Simulation summary

compound	space group	case	lab value	functional	remark	theoretical band gap [eV]
V₂Rb₂Br₅Cl	Amm2	-	-	GGA-PBEsol	not the ground state; doubtful: the gap is so narrow that the bands may be crossed or inverted	0.13
MnTiF6	P-1	-	-	MS1	-	1.72
Ag2YBiTe4	P2/m	on the lattice of Na2YBiTe4	-	GW (G0W0 from r2SCAN)	-	0.45
ordered Sn₀.₅Ge₁.₅O₃	R3	at 1.5 GPa	-	r2SCAN+rVV10	-	3.13
MgHfCu2Ga2	P-3m1	-	-	LDA+SOC	-	0.00
Sc-Zr-Ru-Co compound ScZrRuCo	F4̄3m	-	-	r2SCAN+rVV10	-	0.00
ordered HfZn₀.₅Cd₀.₅	P4/mmm	-	-	SCAN	-	0.00
Hf-Zn compound Hf₃Zn	Pm3̄m	-	-	HSE	-	0.00
Be3Zn3S5Se	P3m1	-1% biaxial strain in the (0001) plane	-	GGA-PBEsol	-	1.77
ScIn₂AlN₄ (scandium indium aluminum nitride)	Cmmm	-	-	WC	-	0.99
Ca₂PbBr₆ (calcium lead bromide)	C2/m	+2.4% biaxial strain parallel to (001), zero out-of-plane strain	-	rVV10	-	3.15
CdBeZn₂S₄ (cadmium beryllium zinc sulfide)	P3m1	-	-	rMGGAC	doubtful: the differences between the cells may be largely numerical noise or rounding	2.89
AgK₂I₂Br	Immm	-	-	HSE12	-	3.68
TaInSe₂ (tantalum indium selenide)	P6̄m2	-	-	HISS	-	0.00
delafossite AgAlO2	R-3m	+1% biaxial strain in the (0001) plane	unstrained AgAlO2 (R-3m): optical gap 3.6 eV (powder, diffuse reflectance)	HSE	-	2.84
Mg₂VO₃ (magnesium vanadium oxide)	Immm	-	-	HSE	-	3.27